Computed values

La3AlO (Cmcm), (100) surface, 3.8 Å film
functional: DFT (PBEsol)
theoretical E_g: 0.00 eV

Na3LaCl6 (R-3), (11-20) surface, 14.0 Å film
functional: HISS
theoretical E_g: 6.42 eV

Ag₄Sb₃AsSe₄ (#6)
functional: r2SCAN meta-GGA
theoretical E_g: 0.00 eV

Mg₂ZrO₄ (#12)
functional: mBJ
theoretical E_g: 5.26 eV

RbTiSe₂, (001)-oriented slab, ~8 Å thick, indexed on the ordered crystal's axes
functional: HSE06 hybrid DFT
theoretical E_g: 1.35 eV

ZrCuSi(001) surface (#62), thickness t = 7.2 Å
functional: HSE06 hybrid DFT
theoretical E_g: 0.00 eV

BaAgBi(100) surface (#129), thickness t = 5.0 Å
functional: HSE06 hybrid DFT
theoretical E_g: 0.39 eV

Hf₂TiSnTe₈ (#10)
functional: rev-vdW-DF2
theoretical E_g: 0.00 eV

YZnAsO(112̄0) surface (#166), thickness t = 9.8 Å
functional: HISS
theoretical E_g: 1.90 eV
observed: bulk YZnAsO (P4/nmm): band gap = 1.9 eV (optical)

NaLiZnSe₂(110) surface (#12), thickness t = 7.6 Å
functional: r2SCAN meta-GGA
theoretical E_g: 2.79 eV

Nb₂VSi₂(101) surface (#127), thickness t = 12.4 Å
functional: r2SCAN meta-GGA
theoretical E_g: 0.00 eV

Cd₂Zn₄S₃Se₃ (#8)
functional: SOGGA11-X
theoretical E_g: 4.00 eV

Tl₂Se₃ (#15)
functional: DFT (PBEsol)
theoretical E_g: 0.50 eV

MgZn₂Al₂(100) surface (#139), thickness t = 5.8 Å
functional: HSE06 hybrid DFT
theoretical E_g: 0.00 eV

HfTaCr (#74)
functional: HSE06 hybrid DFT
theoretical E_g: 0.00 eV

Pd₄Au₅(100) surface (#139), thickness t = 8.5 Å
functional: HISS
theoretical E_g: 0.00 eV

NbNi₂(110) surface (#63), thickness t = 7.7 Å
functional: HSEsol
theoretical E_g: 0.00 eV

Ca₄CoNi₃O₄ (#69)
functional: HISS
theoretical E_g: 0.00 eV

Ba₂Bi₂O₂Te₃(010) surface (#12), thickness t = 8.7 Å
functional: HSE06 hybrid DFT
theoretical E_g: 1.69 eV

scheelite HfGeO₄(101) surface, thickness t = 8.8 Å
functional: DFT (PBEsol)
theoretical E_g: 3.32 eV

YPd₂Si(100) surface (#62), thickness t = 3.6 Å
functional: HSE06 hybrid DFT
theoretical E_g: 0.00 eV

Zr8Sn (I4/mmm)
functional: r2SCAN meta-GGA
theoretical E_g: 0.00 eV

CaMgZn₂Al (#119)
functional: DFT-LDA
theoretical E_g: 0.00 eV

CaO₂(010) surface (#15), thickness t = 8.9 Å
functional: HISS
theoretical E_g: 3.87 eV